{"compound": "Y2Mo2Ge2C", "system": "(100)-oriented slab, about 9 Å thick (on the ordered crystal's own axes)", "method": "DFT (PBEsol)", "lattice constant a [Å]": 3.790, "lattice constant b [Å]": 7.111, "mean distance to the nearest neighbour [Å]": 2.269, "height between the outermost atoms [Å]": 8.005}
{"compound": "Cd3ZnS3Se", "space_group": "Pmm2", "method": "hybrid DFT (HSE06)", "lattice constant a [Å]": 4.107, "lattice constant b [Å]": 4.107, "lattice constant c [Å]": 11.77, "density [g/cm³]": 4.832, "mean distance to the nearest neighbour [Å]": 2.500, "mean distance from Zn to its 4 nearest neighbours [Å]": 2.394}
{"compound": "RbK3Au2Sb2", "space_group": "Pm", "method": "DFT (PBEsol)", "lattice constant a [Å]": 6.434, "lattice constant b [Å]": 6.497, "lattice constant c [Å]": 6.735}
{"compound": "Ni7Ge", "space_group": "P-6m2", "system": "cobalt at the nickel position (site 1 of 3), 7.14% Co", "method": "DFT (r2SCAN)", "lattice constant a [Å]": 4.956, "lattice constant c [Å]": 4.073, "mean distance from the doped site to its 12 nearest neighbours [Å]": 2.478, "change in volume per atom [%]": 0.168}
{"compound": "iron monoboride", "space_group": "Cmcm", "system": "manganese at the iron position, 1 in 12", "method": "DFT (PBEsol)", "lattice constant a [Å]": 2.847, "lattice constant b [Å]": 7.399, "lattice constant c [Å]": 2.948, "mean distance from the doped site to its 7 nearest neighbours [Å]": 2.133, "change in volume per atom [%]": 0.465}
{"compound": "Hf3InN", "space_group": "Cmcm", "method": "DFT (r2SCAN)", "lattice constant a [Å]": 3.322, "lattice constant b [Å]": 11.74, "lattice constant c [Å]": 9.075}
{"compound": "Cd4HgS3Se2", "space_group": "Imm2", "method": "hybrid DFT (HSE06)", "lattice constant a [Å]": 4.242, "lattice constant b [Å]": 21.23, "lattice constant c [Å]": 5.993, "density [g/cm³]": 5.564, "mean distance to the nearest neighbour [Å]": 2.574, "shortest distance between two atoms [Å]": 2.548}
{"compound": "Ba2RuFeO6", "space_group": "Fm-3m", "system": "Os substituting for Fe, 1 in 4", "method": "DFT (PBEsol)", "remark": "not the ground state", "lattice constant a [Å]": 7.943, "mean distance from the doped site to its 6 nearest neighbours [Å]": 1.962, "change in volume per atom [%]": 0.178}
{"compound": "MnFe9CoPt", "space_group": "P4mm", "system": "Ag substituting for Fe (site 2 of 6), 1 in 18", "method": "DFT (r2SCAN)", "lattice constant a [Å]": 4.110, "lattice constant c [Å]": 8.935, "mean distance from the doped site to its 8 nearest neighbours [Å]": 2.579, "change in volume per atom [%]": 2.781}
{"compound": "NaGeP", "space_group": "R3m", "system": "calcium at the sodium position, 1 in 16", "method": "DFT (r2SCAN)", "lattice constant a [Å]": 3.645, "mean distance from the doped site to its 14 nearest neighbours [Å]": 3.382, "change in volume per atom [%]": -0.066}
{"compound": "Ag2Al3", "space_group": "R-3m", "method": "DFT (r2SCAN)", "lattice constant a [Å]": 2.944, "lattice constant c [Å]": 32.70, "density [g/cm³]": 6.021, "mean distance to the nearest neighbour [Å]": 2.761, "shortest distance between two atoms [Å]": 2.758}
{"compound": "Ti2TaMo2", "space_group": "R-3m", "method": "DFT (r2SCAN)", "lattice constant a [Å]": 4.507, "lattice constant c [Å]": 13.99, "density [g/cm³]": 9.481, "mean distance to the nearest neighbour [Å]": 2.679, "shortest distance between two atoms [Å]": 2.606}
{"compound": "Cd2Zn2S3Se", "space_group": "P2", "system": "antimony at the selenium position, 1 in 4", "method": "DFT (r2SCAN)", "lattice constant a [Å]": 8.071, "lattice constant b [Å]": 5.744, "lattice constant c [Å]": 8.968, "mean distance from the doped site to its 4 nearest neighbours [Å]": 2.666, "change in volume per atom [%]": 1.448}
{"compound": "LaScPd2Ga2", "space_group": "P-3m1", "method": "DFT (r2SCAN)", "lattice constant a [Å]": 4.456, "lattice constant c [Å]": 6.996, "density [g/cm³]": 7.399, "mean distance to the nearest neighbour [Å]": 2.757, "shortest distance between two atoms [Å]": 2.573}
{"compound": "YMnGe", "space_group": "Pnma", "system": "zinc at the manganese position, 1 in 8", "method": "DFT (PBEsol)", "lattice constant a [Å]": 6.940, "lattice constant b [Å]": 4.079, "lattice constant c [Å]": 7.857, "mean distance from the doped site to its 4 nearest neighbours [Å]": 2.648, "change in volume per atom [%]": 0.403}
{"compound": "Hf5Sn3", "space_group": "P6_3/mcm", "method": "DFT (r2SCAN)", "lattice constant a [Å]": 8.403, "lattice constant c [Å]": 5.713, "lab value": "a = 8.366, c = 5.708 Å (powder X-ray diffraction)"}